Calculated properties

GLLB-SC gives Ga₂S₃ (space group Cm, monoclinic) (remark: doubtful) a reciprocal of the direction-averaged inverse hole effective mass of 1.200 m₀.
r2SCAN+SOC gives Nb2MoIrO8 (space group Imm2) (remark: doubtful: so small a gap may close between the k-points) a theoretical bandgap of 0.02 eV.
r2SCAN predicts that As₄BaCaMg₄ (space group Cmme, orthorhombic) has a mean atomic volume of 24.6 A^3/atom.
HSE06+D3 gives Hf2TiS4Se2 (space group Cm) a min. Ti–1NN distance of 2.430 Å and a maximum first-shell bond length around titanium of 2.532 Å.
PET-OMAD-S (machine-learned potential) predicts that Ga₂Rh₂Sn (space group P3̄m1, trigonal) has a Hill shear modulus of 33.84 GPa, a VRH Young's modulus of 93.84 GPa, an elastic constant C11 of 198.7 GPa, an elastic constant C12 of 103.9 GPa, an elastic constant C13 of 99.64 GPa and an elastic constant C33 of 238.6 GPa.
r2SCAN+rVV10 gives MnC18N5H16O4 (space group P-1) a mean atomic volume of 9.4 A^3/atom. When MnC18N5H16O4 (P-1) is measured, the volume is 9.96 Å³/atom (296 K, diffraction).
r2SCAN predicts that SeTl₂ (space group P3̄m1, trigonal) (lattice fixed to that of In₂Se) has a theoretical bandgap of 0.00 eV.
PBEsol gives Pt2Ni3Pb4 (space group P3m1) (remark: without LO-TO splitting) a top zone-centre optical mode of 234 1/cm.